4H polytype of SiC containing 10^20.2 Al dopant atoms/cm³ after 2200 °C growth in a 10^−1 bar hydrogen ambient with anion share 1 followed by annealing at 1200 °C by r2SCAN (remark: hydrogen from H2 or its compound with the anion, whichever gives it the lower chemical potential; in holes, at the solubility limit) → log₁₀(doping limit/cm⁻³) 20.65
tetragonal K₂MgCl₄ (I4/mmm, tetragonal) by DFT (r2SCAN) → stabilisation energy of the self-trapped hole relative to the delocalised hole 1.11 eV, energy of the self-trapped hole level above the valence band maximum 3.03 eV
tetragonal NiBe₂ (I4/mmm, tetragonal), (001) facet, spin-unpolarized by DFT (PBE) → surface energy γ 1.6 J m⁻²
Si: silicon with 2 C, 1 N and 1 H added, and 1 Si removed, structure 5289f4 by PBEsol → ΔE vs. initial structure 0.54 eV
rock-salt ScC (Fm-3m) by DFT (PBE) → cell volume per atom 13 Å3/atom
rhombohedral Li₃Ca₃Zn₂P₂ (R3m, rhombohedral) by DFT (PBE) → calculated Eg 0.0 eV
tetragonal Ba₂Mo₃ReP₄ (P4₂/mcm, tetragonal), (001) facet, another cut of the same face by DFT (PBE) → surface energy γ 1.0 J m⁻²
cubic NiCuP (F-43m, cubic) by DFT (r2SCAN) → cell volume per atom 13 Å3/atom
Eu2PI (R-3m) by r2SCAN+rVV10 → cell volume per atom 31 Å3/atom; vs observed: volume = 32.98 Å³/atom (diffraction)
hexagonal LaPt₂B (P6₂22, hexagonal) by DFT (r2SCAN) → net spin moment 0.0 Bohr magnetons per atom
rock-salt yttrium monotelluride, compare: structure by DFT (PBE) → DFT-PBE atomic volume 29.33 Å3/atom, GGA-PBE formation energy E_form -1.321 eV per atom; vs observed: volume = 28.30 Å³/atom (diffraction)
triclinic Na₂Tb₂ThCl₁₂ (P1, triclinic), element: Na, temperature: 600, vacancies: 2 by PET-OMat corrected by r2SCAN+rVV10, by classical dynamics (remark: an upper limit) → log10 of the Na tracer diffusion coefficient (or its upper bound) at 600 K with 2% Na vacancies, from MD with a DFT-corrected potential -4.10 cm²/s, log₁₀ of the 600 K Na ionic conductivity σ (Na vacancy fraction 2%, may be an upper limit) 0.37 log₁₀ of S/cm
co-doped GeSi alloy (Si fraction: 42%, Ga doping: 10^20.2/cm³, Sn doping: 10^20/cm³, growth conditions: 900 °C and 10^0 bar hydrogen) by HSE (25% exact exchange in Si, 33% in Ge) defect energies with mass action → log10 p (cm^-3) 20.20, log₁₀ of the solute saturation concentration in cm⁻³ 20.38, supersaturation of the dopant -0.105 eV
cubic caesium hexachlorogermanate (Fm-3m, cubic) by r2SCAN+rVV10 → calculated Eg 2.5 eV
monoclinic BaTa₂O₃(AsO₄)₂ (Cm, monoclinic) by DFT (r2SCAN) → high-frequency dielectric constant ε∞ (r2SCAN) 3.56
tetragonal Cs₂Ni₄As₃P (P4mm, tetragonal) by DFT (PBE) → mass density 5.48 g/cm³, energy above the convex hull of competing phases 23 meV/atom, atomization energy per atom 3.70 eV per atom, N(EF) 0.52 per eV per atom